Computed values

HSE06 predicts that InKTe2 (space group I4/mcm) has a κ_lat (a axis, 300 K, HSE06 BTE) of 0.56 W/m·K, a lattice thermal conductivity along the b axis at 300 K from the Boltzmann transport equation with HSE06 of 0.56 W/m·K, a lattice part of the thermal conductivity parallel to c at 300 K (Boltzmann transport theory, HSE06 hybrid DFT) of 2.28 W/m·K, a HSE06 BTE mean free path Λ50 at 50% thermal conductivity accumulation at 300 K of 11.9 nm, a direction-averaged LTC in the isotopically pure limit at 300 K (phonon BTE at the HSE06 level) of 1.14 W/m·K and a HSE06-BTE ratio of four-phonon to total scattering for heat-conducting modes at T = 300 K of 19.1 %.
r2SCAN predicts that As4Si2Sr3 (space group C2/c) has an atomic volume of 27.1 Å^3/atom. Experiment gives it a volume of 26.78 Å³/atom (diffraction).